First-principles data

crystal, symmetry, functional, volume per atom [A^3/atom], experiment
Ag1 Co1 O4 P1, Pnma, r2SCAN+U+rVV10, 11.7, Ag1 Co1 O4 P1 (P-1): volume 11.54 Å³/atom (diffraction)
Ba5 Bi3 O1, I4/mcm, r2SCAN+rVV10, 38.3, -
Ag2 Al2 S1 Te3, C2, HSE06+D3, 26.7, -
LiMo8O12(PO4)8, P-1, r2SCAN+U, 13.5, -
InAlO3, P63/mmc, r2SCAN meta-GGA, 10.9, -
antimony trifluoride, Ama2, r2SCAN+rVV10, 15.5, volume 16.76 Å³/atom (diffraction)
Cd1 Cl4 Na2, Pbam, r2SCAN+rVV10, 22.9, -
Cu1 Fe3, Pm3̄m, r2SCAN meta-GGA, 11.9, -